{"compound": "Rb4SSe", "space_group": "P4/mmm, No. 123", "system": "+0.5% isotropic strain within the (001) plane", "method": "WC", "strain energy [meV atom⁻¹]": 0.163, "mean in-plane stress σ∥ (positive = tensile) [GPa]": 0.158}
{"compound": "SnSi7", "space_group": "P3m1, No. 156", "system": "+1.2% isotropic strain within the (0001) plane", "method": "MS-B86bl", "strain energy [meV atom⁻¹]": 3.478, "mean in-plane stress σ∥ (positive = tensile) [GPa]": 2.325}
{"compound": "RhNi2Mg3", "space_group": "P4/mmm, No. 123", "method": "HSE06", "DOS near EF (about ±0.2 eV) [states/eV per atom]": 0.241}
{"compound": "InAl3P2Sb2", "space_group": "Cm, No. 8", "method": "HSEsol+SOC", "remark": "doubtful", "electron effective mass m* [mₑ]": 0.30}
{"compound": "K2ThSnS4", "space_group": "P2/m", "method": "B1WC", "calculated energy gap [eV]": 2.2}
{"compound": "In4BSb5", "space_group": "R3m, No. 160", "method": "r2SCAN", "cell volume per atom [A^3/atom]": 32}
{"compound": "ScAlCl6", "space_group": "C2, No. 5", "method": "r2SCAN+D3(BJ)", "cell volume per atom [A^3/atom]": 24}
{"compound": "Pt5Se6Te4", "space_group": "P3m1, No. 156", "system": "under 0.5 GPa pressure", "method": "HSE06+D3(BJ)", "DOS near EF (about ±0.4 eV) [states/eV per atom]": 0.240}
{"compound": "zinc-blende ZnSe", "method": "r2SCAN", "cell volume per atom [A^3/atom]": 23, "expt.": "volume 22.55 Å³/atom (diffraction)"}
{"compound": "Ti2Nb2N3", "space_group": "I4/mmm, No. 139", "method": "PET-OMat-S (machine-learned potential)", "cell volume per atom [A^3/atom]": 12}
{"compound": "Ga2AlAs3", "space_group": "P3m1, No. 156", "system": "under 1 GPa pressure", "method": "GFN1-xTB (tight binding)", "cell volume per atom [A^3/atom]": 23}
{"compound": "NbCoGa2", "space_group": "P4/mmm, No. 123", "system": "[100] axis strained by -3%, remaining dimensions unchanged", "method": "PBEsol", "DOS near EF (about ±0.2 eV) [states/eV per atom]": 0.514, "⟨vF⟩ [10⁵ m/s]": 3.914, "spin polarisation near the Fermi level [%]": 15.84, "maximum local spin moment [Bohr magnetons]": 0.302, "strain energy [meV atom⁻¹]": 10.87, "applied uniaxial stress (σ > 0 for tension) [GPa]": -8.789}
{"compound": "TaB4", "space_group": "P63/mmc", "method": "r2SCAN", "C33 [GPa]": 787.7, "C44 [GPa]": 183.6, "νH": 0.241, "polycrystalline P-wave velocity [km/s]": 7.578, "transverse wave speed cT in a polycrystalline solid [km/s]": 4.427, "Debye temperature from elastic constants [K]": 709.6}
{"compound": "Na4Ba3SrAs4", "space_group": "P-43m", "method": "r2SCAN", "enthalpy of formation [eV atom⁻¹]": -1.0}
{"compound": "BaHN", "space_group": "Pnma, No. 62", "method": "vdW-DF-cx", "enthalpy of formation [eV atom⁻¹]": -0.9, "expt.": "BaHN (Fm-3m): formation enthalpy -0.778 eV/atom (298 K)"}
{"compound": "Cd2PAt", "space_group": "I-42d", "method": "r2SCAN", "remark": "doubtful", "one-third of the trace of the high-frequency dielectric tensor": 7.073, "n∞ (orientational average)": 2.659}
{"compound": "CaHN", "space_group": "I4mm, No. 107", "method": "PBEsol", "low-frequency dielectric constant": 15}
{"compound": "BaZrAg", "space_group": "P4/nmm", "method": "HSE06", "calculated energy gap [eV]": 0.0}
{"compound": "InCu4Sn", "space_group": "F-43m, No. 216", "method": "PET-OMat-S (machine-learned potential)", "bulk elastic modulus [GPa]": 89}
{"compound": "FeNi3Al4", "space_group": "P4/mmm, No. 123", "system": "+1.2% isotropic strain within the (100) plane", "method": "r2SCAN", "remark": "without LO-TO splitting", "highest Γ-point phonon frequency [cm^-1]": 370}
{"compound": "ZrTiTe4", "space_group": "P2/m", "system": "+2.4% biaxial strain in the (100) plane", "method": "r2SCAN+D3(BJ)", "DOS near EF (about ±0.2 eV) [states/eV per atom]": 0.322, "strain energy [meV atom⁻¹]": 9.830, "mean in-plane stress σ∥ (positive = tensile) [GPa]": 2.150}
{"compound": "RuCo4Al5", "space_group": "P4/mmm", "method": "r2SCAN+rVV10", "DOS near EF (about ±0.2 eV) [states/eV per atom]": 0.299}
{"compound": "ZrTeHI", "space_group": "R3m, No. 160", "method": "DD-RSH-CAM", "calculated energy gap [eV]": 2.0}
{"compound": "pyrite-type GeO2", "method": "PBEsol", "cell volume per atom [A^3/atom]": 9, "expt.": "GeO2 (P42/mnm): volume 9.26 Å³/atom (diffraction)"}
{"compound": "beta-Mg2Si", "method": "PET-OMAD-S (machine-learned potential)", "remark": "without LO-TO splitting", "highest Γ-point phonon frequency [cm^-1]": 279, "expt.": "highest zone-centre phonon 267 cm⁻¹ (at 300 K)"}
{"compound": "RbK3S2", "space_group": "P-4m2", "method": "MACE-MPA-0 (machine-learned potential)", "cell volume per atom [A^3/atom]": 36}
{"compound": "Mg4ZnCd3In4", "space_group": "P-43m, No. 215", "method": "r2SCAN", "enthalpy of formation [eV atom⁻¹]": -0.1}
{"compound": "MgMnNi4Au2N2", "space_group": "I4/mmm, No. 139", "system": "-2% isotropic strain within the (100) plane", "method": "r2SCAN+rVV10", "remark": "not the ground state", "net magnetization [μ_B/atom]": 0.4}
{"compound": "ε-TiO", "method": "HSE12", "wavenumber of the lowest-lying optical phonon at the Brillouin zone centre (negative if imaginary) [cm^-1]": 262.9}
{"compound": "CaYNi2", "space_group": "P4/mmm, No. 123", "system": "in the CaYPt2 lattice", "method": "HSE06", "remark": "without LO-TO splitting", "highest Γ-point phonon frequency [cm^-1]": 191}
{"compound": "HfTa2W3C6", "space_group": "P4/mmm", "method": "LDA", "remark": "doubtful: it includes the strain energy of another functional's geometry", "enthalpy of formation [eV atom⁻¹]": -0.3}
{"compound": "Y3PtNi2", "space_group": "P4/mmm, No. 123", "method": "r2SCAN+rVV10", "cell volume per atom [A^3/atom]": 20}